In the lab, Co (Fm-3m) shows a C12 of 160 GPa (298 K) and a C44 of 92 GPa (298 K). In the lab, Co (cubic close-packed (fcc), nanocrystalline, Fm-3m) shows an ordered moment of 1.8 μB (film, 21.6 nm, for Co, 300 K, SQUID magnetometry). At the r2SCAN level, fcc Co shows an elastic stiffness constant C12 of 170.8 GPa, an elastic stiffness constant C44 of 164.6 GPa and a largest on-site spin moment of 1.969 μ_B.
Measurements on Fe3Ge (Pm-3m) find an ordered moment of 2.2 μB (for Fe, magnetization and Mossbauer spectroscopy). At the r2SCAN level, Fe3Ge in Pm-3m, No. 221 shows an elastic stiffness constant C12 of 134.8 GPa, an elastic stiffness constant C44 of 110.2 GPa, a largest on-site spin moment of 2.711 μ_B, an isotropic Poisson ratio (VRH) of 0.303, an aggregate compressional wave velocity VP of 5.648 km s⁻¹ and a polycrystalline transverse sound velocity of 3.001 km s⁻¹.
Measurements on Ni (Fm-3m) find a C12 of 147 GPa (single crystal, bulk value, ultrasonic), a C44 of 130.9 GPa (single crystal, 4 K, 10 MHz pulse-echo), an ordered moment of 0.6 μB (for Ni, reduced to saturation at 0 K), a Poisson's ratio of 0.31 (fcc, 298 K), a longitudinal speed of sound of 5850 m/s and a transverse speed of sound of 3 km/s (isotropic). At the PBEsol level, Ni shows an elastic stiffness constant C12 of 185.2 GPa, an elastic stiffness constant C44 of 151.8 GPa, a largest on-site spin moment of 0.659 μ_B, an isotropic Poisson ratio (VRH) of 0.294, an aggregate compressional wave velocity VP of 6.348 km s⁻¹ and a polycrystalline transverse sound velocity of 3.430 km s⁻¹.
At the PBE level, NiMn in P4/mmm, No. 123 (in the unit cell of IrMn) shows an elastic stiffness constant C12 of 9.92 GPa, an elastic stiffness constant C13 of 92.77 GPa, an elastic stiffness constant C33 of 154.6 GPa, an elastic stiffness constant C44 of 68.00 GPa, a largest on-site spin moment of 3.522 μ_B and an isotropic Poisson ratio (VRH) of 0.298.
According to LDA, VTiN2 in P-3m1, No. 164 has an elastic stiffness constant C12 of 136.8 GPa, an elastic stiffness constant C13 of 247.4 GPa, an elastic stiffness constant C33 of 666.8 GPa, an elastic stiffness constant C44 of 227.8 GPa, an isotropic Poisson ratio (VRH) of 0.243 and an aggregate compressional wave velocity VP of 10.05 km s⁻¹.
At the PBEsol level, VMn2Sn in Fm-3m, No. 225 shows an elastic stiffness constant C12 of 161.8 GPa, an elastic stiffness constant C44 of 108.7 GPa, a largest on-site spin moment of 0.739 μ_B, an isotropic Poisson ratio (VRH) of 0.307, an aggregate compressional wave velocity VP of 6.188 km s⁻¹ and a polycrystalline transverse sound velocity of 3.268 km s⁻¹.
At the PBEsol level, MoCoSi in F-43m, No. 216 shows an elastic stiffness constant C12 of 163.7 GPa, an elastic stiffness constant C44 of 89.63 GPa, a largest on-site spin moment of 0.318 μ_B, an isotropic Poisson ratio (VRH) of 0.323, an aggregate compressional wave velocity VP of 6.826 km s⁻¹ and a polycrystalline transverse sound velocity of 3.488 km s⁻¹.
In the lab, Fe (Im-3m) shows a C12 of 141 GPa (α, bcc, single crystal, 298 K), a C44 of 121.9 GPa (bcc) and an ordered moment of 2.2 μB (for Fe, polarized neutron diffraction). According to r2SCAN, bcc Fe (bcc starting configuration) has an elastic stiffness constant C12 of 153.1 GPa, an elastic stiffness constant C44 of 103.9 GPa and a largest on-site spin moment of 2.785 μ_B.
Experiment gives NiFe (alloy, Fm-3m) an ordered moment of 2.6 μB (for Fe, neutron diffuse scattering). According to PBEsol, L10 NiFe in P4/mmm has an elastic stiffness constant C12 of 49.59 GPa, an elastic stiffness constant C13 of 163.0 GPa, an elastic stiffness constant C33 of 334.7 GPa, an elastic stiffness constant C44 of 142.8 GPa, a largest on-site spin moment of 2.563 μ_B and an isotropic Poisson ratio (VRH) of 0.285.
In the lab, Ni3Fe (Pm-3m) shows a C12 of 148 GPa (298 K), a C44 of 124 GPa (298 K) and an ordered moment of 2.99 μB (Cu3Au type, for Fe, ordered state). According to PBE, L12 Ni3Fe in Pm-3m, No. 221 has an elastic stiffness constant C12 of 155.4 GPa, an elastic stiffness constant C44 of 132.9 GPa and a largest on-site spin moment of 2.899 μ_B.
When FeO (Fm-3m) is measured, the C12 is 121 GPa (wüstite, single crystal), the C44 is 45.9 GPa (cubic, single crystal, nonstoichiometric wüstite, zero-pressure value of linear fit below 4.7 GPa, GHz ultrasonic interferometry) and the ordered moment is 4.03 μB (for Fe, for the composition Fe₀.₉₉O, at 8 K, by neutron diffraction, on a powder). According to PBEsol, FeO in Fm-3m, No. 225 has an elastic stiffness constant C12 of 157.8 GPa, an elastic stiffness constant C44 of 33.76 GPa and a largest on-site spin moment of 3.604 μ_B.
When CoFe (Pm-3m) is measured, the ordered moment is 2.9 μB (for Fe). According to PBE, CoFe in Pm-3m, No. 221 has an elastic stiffness constant C12 of 155.1 GPa, an elastic stiffness constant C44 of 133.6 GPa, a largest on-site spin moment of 2.806 μ_B, an isotropic Poisson ratio (VRH) of 0.290, an aggregate compressional wave velocity VP of 6.192 km s⁻¹ and a polycrystalline transverse sound velocity of 3.368 km s⁻¹.
At the LDA level, Ni3Zn in Pm-3m, No. 221 shows an elastic stiffness constant C12 of 199.5 GPa, an elastic stiffness constant C44 of 125.5 GPa, a largest on-site spin moment of 0.411 μ_B, an isotropic Poisson ratio (VRH) of 0.346, an aggregate compressional wave velocity VP of 5.873 km s⁻¹ and a polycrystalline transverse sound velocity of 2.852 km s⁻¹.
According to PBEsol, MoFe2Al in Fm-3m, No. 225 (in the unit cell of CrFe2Al) has an elastic stiffness constant C12 of 329.5 GPa, an elastic stiffness constant C44 of 166.8 GPa, a largest on-site spin moment of 0.378 μ_B, an isotropic Poisson ratio (VRH) of 0.367, an aggregate compressional wave velocity VP of 7.567 km s⁻¹ and a polycrystalline transverse sound velocity of 3.471 km s⁻¹.
In the lab, CrSe (P63/mmc) at ambient pressure shows an ordered moment of 2.9 μB (powder, for Cr, in the basal plane, neutron diffraction). According to PBEsol, CrSe in Fm-3m, No. 225 (at 3 GPa) has an elastic stiffness constant C12 of 26.92 GPa, an elastic stiffness constant C44 of 27.21 GPa, a largest on-site spin moment of 3.513 μ_B, an isotropic Poisson ratio (VRH) of 0.279, an aggregate compressional wave velocity VP of 4.825 km s⁻¹ and a polycrystalline transverse sound velocity of 2.671 km s⁻¹.
According to PBEsol, SnNiPF in P4/mmm, No. 123 has an elastic stiffness constant C12 of 66.85 GPa, an elastic stiffness constant C13 of 43.57 GPa, an elastic stiffness constant C33 of 323.6 GPa, an elastic stiffness constant C44 of 10.50 GPa, a largest on-site spin moment of 0.773 μ_B and an isotropic Poisson ratio (VRH) of 0.350.
According to PBE, L12 Ni3Pt in Pm-3m has an elastic stiffness constant C12 of 165.2 GPa, an elastic stiffness constant C44 of 121.9 GPa, a largest on-site spin moment of 0.719 μ_B, an isotropic Poisson ratio (VRH) of 0.306, an aggregate compressional wave velocity VP of 5.077 km s⁻¹ and a polycrystalline transverse sound velocity of 2.683 km s⁻¹.
At the PBEsol level, MnCoS in F-43m, No. 216 shows an elastic stiffness constant C12 of 146.5 GPa, an elastic stiffness constant C44 of 16.93 GPa, a largest on-site spin moment of 3.296 μ_B, an isotropic Poisson ratio (VRH) of 0.443, an aggregate compressional wave velocity VP of 5.434 km s⁻¹ and a polycrystalline transverse sound velocity of 1.735 km s⁻¹.
As measured, MnPt3 (Pm-3m) has an ordered moment of 3.6 μB (for Mn, 77 K, neutron diffraction with magnetization). At the r2SCAN+rVV10 level, L12 MnPt3 shows an elastic stiffness constant C12 of 190.5 GPa, an elastic stiffness constant C44 of 126.9 GPa, a largest on-site spin moment of 4.030 μ_B, an isotropic Poisson ratio (VRH) of 0.314, an aggregate compressional wave velocity VP of 4.569 km s⁻¹ and a polycrystalline transverse sound velocity of 2.378 km s⁻¹.
At the PBEsol level, AgCo in P-6m2, No. 187 shows an elastic stiffness constant C12 of 149.4 GPa, an elastic stiffness constant C13 of 87.97 GPa, an elastic stiffness constant C33 of 239.2 GPa, an elastic stiffness constant C44 of 38.32 GPa, a largest on-site spin moment of 1.759 μ_B and an isotropic Poisson ratio (VRH) of 0.345.
According to PBE, CrTaC2 in P4/mmm has an elastic stiffness constant C12 of 178.2 GPa, an elastic stiffness constant C13 of 97.50 GPa, an elastic stiffness constant C33 of 599.8 GPa, an elastic stiffness constant C44 of 145.5 GPa and a largest on-site spin moment of 1.985 μ_B.
According to r2SCAN, L12-ordered Fe3Au has an elastic stiffness constant C12 of 152.1 GPa, an elastic stiffness constant C44 of 2.65 GPa, a largest on-site spin moment of 3.014 μ_B, an isotropic Poisson ratio (VRH) of 0.485, an aggregate compressional wave velocity VP of 3.869 km s⁻¹ and a polycrystalline transverse sound velocity of 0.653 km s⁻¹.
In the lab, Ni0.5Pt0.5 (alloy, Fm-3m) shows an ordered moment of 0.28 μB (for Ni, magnetic diffuse neutron scattering). According to r2SCAN, L10 NiPt in P4/mmm has an elastic stiffness constant C12 of 150.3 GPa, an elastic stiffness constant C13 of 186.9 GPa, an elastic stiffness constant C33 of 296.5 GPa, an elastic stiffness constant C44 of 135.7 GPa, a largest on-site spin moment of 0.923 μ_B and an isotropic Poisson ratio (VRH) of 0.311.
When NiO (R-3m) is measured, the Poisson's ratio is 0.28 (single crystal, 298 K, Voigt-Reuss-Hill average of measured pseudocubic elastic constants). When NiO (rocksalt (cubic), antiferromagnetic, Fm-3m) is measured, the ordered moment is 1.77 μB (for Ni). According to LDA, NiO in F-43m has an elastic stiffness constant C12 of 185.5 GPa, an elastic stiffness constant C44 of 34.26 GPa, a largest on-site spin moment of 0.960 μ_B and an isotropic Poisson ratio (VRH) of 0.456.